Calculated properties

[LDA] 1T-VTe2 (P-3m1), sheet, 2 layers (remark: doubtful): vacuum work function = 4.92 eV; vs experimental value: VTe2 (P-3m1): work function 4.7 eV (film, 1 layer, (001) face, 300 K, synchrotron photoemission)
[PBE] CrB-type CaSi, (001) face, 15.6 Å slab: vacuum work function = 3.22 eV
[r²SCAN+SOC] ThGe2 (Cmcm), (001) surface, 9.9 Å film (remark: doubtful: it includes the strain energy of another functional's geometry): surface energy σ = 1.05 J/m²
[r2SCAN] Au1 Cd1 Li2 (#225), neutral Cd vacancy (V_Cd), relative to the pure elements, supercell of 32 atoms: E_f = 0.52 eV